SrSnI4 (C2/m), (100) surface / r²SCAN / ionisation energy: 6.26 eV
K4CdAs2 (R-3m) / evGW0 from r2SCAN / minimum vertical QP gap in eigenvalue-only self-consistent GW with fixed W (evGW0): 1.95 eV
LaCuOS (P4/nmm) / HSE06 / net magnetization: 0.00 μ_B/atom
YMgZn2 (Fm-3m), (110) surface / r²SCAN / electron work function: 3.95 eV
Cs2N2Cl (C2/m) / r2SCAN, with a whole hole / N K-edge XANES first-peak cross section (full core hole): 2.492 Mb
alpha-ThSi2-type SrSi2 / anisotropic Eliashberg theory in PBEsol / anisotropic Eliashberg T_c: 0.2 K; vs experiment: superconducting temperature = 3.1 K
Sn(SO4)2 (C2/c) / r2SCAN+rVV10 / largest eigenvalue of κ_lat (r2SCAN, phonon BTE, T = 300 K): 2.69 W/(m K)
Hf2ZnN (Cmcm) / the Boltzmann equation for a metal (on r2SCAN's electron-phonon coupling, with PBEsol's spin-orbit correction) / electron mean free path at 300 K: 3.6 nm / intrinsic (phonon-limited) resistivity ρ at 300 K: 65.40 micro-ohm cm / electrical resistivity of a square nanowire 8 nm wide at 300 K (r2SCAN, with any SOC correction): 50.2 micro-ohm cm / electron Drude lifetime τ_D at T = 300 K from r2SCAN, with spin–orbit correction if any: 6.6 fs / ratio of worst-direction to best-direction resistivity in r2SCAN, after any SOC correction: 2.26 / phonon-limited resistivity at 300 K along the most conductive direction (r2SCAN, with any spin-orbit correction): 42.13 micro-ohm cm
Zr6CI12 (R-3), (01-12) surface / r²SCAN / surface energy: 0.06 J/m²
rock-salt SrO (Fm-3m), temperature: 300 / HSE06 / HSE06 κ_ph(300 K) along the crystallographic c axis from the Peierls–Boltzmann equation: 11.65 W/(m K); vs experiment: thermal conductivity = 10 W/(m K) (ceramic, 298 K)
Ti4Fe2As3 (Amm2), (102) surface / r²SCAN / surface energy: 1.54 J/m²
CoAl6 (Cmcm), (101) surface, treated as non-magnetic / r²SCAN / surface energy: 0.98 J/m²
CeCdV2O8 (I-4m2), temperature: 300 / HSE06 / HSE06 κ_ph(300 K) along the crystallographic c axis from the Peierls–Boltzmann equation: 3.00 W/(m K)
Y2SiTe (R-3m) / Boltzmann equation in r2SCAN (remark: without scattering by electrons; metallic, and in good metals electrons carry most of the heat; the lattice part leaves out scattering by electrons, so may be too high) / ratio of maximum to minimum directional lattice thermal conductivity at 300 K from the Boltzmann transport equation with the r2SCAN functional: 1.07 / lowest principal lattice thermal conductivity at 300 K from the phonon Boltzmann equation with r2SCAN force constants: 12.71 W/(m K) / orientation-averaged phonon thermal conductivity at 300 K from r²SCAN Boltzmann transport calculations: 13.00 W/(m K) / r2SCAN orientationally averaged lattice thermal conductivity κ_lat for 50 nm grains at 300 K: 6.9 W/(m K)
GdZnGa3 (Pm-3m) / r2SCAN+rVV10 / K_0: 77 GPa
Sc3AsS2 (Immm) / r2SCAN with the coupling to phonons / Sommerfeld constant from r2SCAN with any spin-orbit coupling correction included: 9.04 mJ/(mol K²)
PbGe3Se4 (Pm) / r2SCAN+rVV10 / shear modulus G: 21 GPa / Young modulus: 51 GPa
Cd4SeS3 (Pmn21) / HSEsol / optical permittivity ε_opt: 5.44 / lowest zone-center optical phonon frequency: 40 1/cm / maximum phonon frequency ω_max at Γ (with NAC): 303 1/cm
m-Nb12O29 / HSE06 / calculated band-gap energy: 0.00 eV
LaNi4Rh (Cmmm) / r²SCAN / minimum plasma frequency over all directions: 3.53 eV / max. eigenvalue of the ω_p tensor: 3.96 eV / plasma frequency along the a axis: 3.53 eV / Drude plasma frequency for E ∥ b: 3.62 eV / ħω_p,c: 3.96 eV / root-mean-square Fermi speed ⟨v_F²⟩^(1/2): 3.18 10⁵ m/s
RbThF5 (P21/c), element: Th / r²SCAN / V_zz(Th): -19.33 10²¹ V/m² / field-gradient asymmetry (V_xx − V_yy)/V_zz at the Th nucleus: 0.66 / ²²⁹Th NQCC: 1453.3 MHz / frequency of ²²⁹Th's highest NQR line: 406.5 MHz
Mo3Zn2N (P4132) / Boltzmann equation in r2SCAN (remark: without scattering by electrons; metallic, and in good metals electrons carry most of the heat; the lattice part leaves out scattering by electrons, so may be too high) / ratio of maximum to minimum directional lattice thermal conductivity at 300 K from the Boltzmann transport equation with the r2SCAN functional: 1.00 / lowest principal lattice thermal conductivity at 300 K from the phonon Boltzmann equation with r2SCAN force constants: 3.55 W/(m K) / r²SCAN-calculated mean κ_ph at 300 K: 3.55 W/(m K)
Zr4GeTe3 (Pm-3m) / r²SCAN / E_form: -0.65 eV/atom
Ca(N3)2 (Fddd) / HSE06 / calculated minimum direct band gap: 4.78 eV / ρ: 2.19 g/cm³ / energy relative to competing phases: 136 meV per atom; vs experiment: density = 2.2 g/cm³